DFT results

BN (P-6m2) / rev-vdW-DF2 / atomic volume: 8.8 Å^3/atom [measured: BN (F-43m): volume = 5.91 Å³/atom (diffraction)]
SOI₂ (No. 14), pressurized to 1 GPa / r²SCAN+D3(BJ) / atomic volume: 28.3 Å^3/atom
CSe2 (P42/mnm), at 4 GPa, started as P41212 / rVV10 / atomic volume: 23.7 Å^3/atom
Mo₃SSe₅ (No. 8) / MACE-MPA-0+D3(BJ) (machine-learned potential) / atomic volume: 19.8 Å^3/atom
Ti₄SnSiC₂ (No. 187), -1% uniaxial deformation along [112̄0] / DFT (PBEsol) / atomic volume: 13.5 Å^3/atom
Cu₂ZnZrS₄ (No. 31) / r2SCAN meta-GGA / atomic volume: 19.9 Å^3/atom
Fe2Pt2PdMn2Ni (C2/m) / DFT (PBEsol) / atomic volume: 13.1 Å^3/atom
Sn₃S₃Se₂Te (No. 156) / r²SCAN+D3(BJ) / atomic volume: 25.5 Å^3/atom
FeCo₂ (No. 65) / DFT (PBEsol) (remark: not the ground state) / atomic volume: 10.2 Å^3/atom
CaIrPb₂ (No. 63) / r2SCAN meta-GGA / atomic volume: 24.3 Å^3/atom
BaZrTi₂O₇ (No. 5) / optB88-vdW / atomic volume: 15.5 Å^3/atom
CoAl₂SO₈ (No. 65), (001) in-plane biaxial strain of +0.8% / DFT (PBEsol) / atomic volume: 8.6 Å^3/atom
Y₂CoCuO₆ (No. 148) / r2SCAN meta-GGA / atomic volume: 10.6 Å^3/atom
P₂Se (No. 164) / r²SCAN+rVV10 / atomic volume: 19.6 Å^3/atom
SrPtF₆ (No. 225), (001) in-plane biaxial strain of +3% / HSE06 hybrid DFT / atomic volume: 21.5 Å^3/atom
Sc₄Ag₂MgAl (No. 166) / r2SCAN meta-GGA / atomic volume: 20.7 Å^3/atom
TaAu₂Pd (No. 59) / PET-OMat-S (machine-learned potential) / atomic volume: 16.9 Å^3/atom
IrSi (No. 194) / r2SCAN meta-GGA / atomic volume: 15.0 Å^3/atom [measured: IrSi (Pnma): volume = 13.99 Å³/atom (diffraction)]
Mn2Co5Pt (P4mm), +3% biaxial strain in the (110) plane / DFT (PBEsol) / atomic volume: 12.0 Å^3/atom
SnGe₂C₃Si₂ (No. 1), (001) in-plane biaxial strain of +2.4% / HSE06 hybrid DFT / atomic volume: 14.6 Å^3/atom
FePtPdCu (No. 119) / DFT (PBEsol) / atomic volume: 13.3 Å^3/atom
monoclinic AlNbO₄ / r2SCAN meta-GGA / atomic volume: 11.8 Å^3/atom
Mg₄Pb₄Te₃SSe₄ (No. 1) / r2SCAN meta-GGA / atomic volume: 26.7 Å^3/atom
CuAg (No. 51) / MACE-MPA-0 (machine-learned potential) / atomic volume: 15.1 Å^3/atom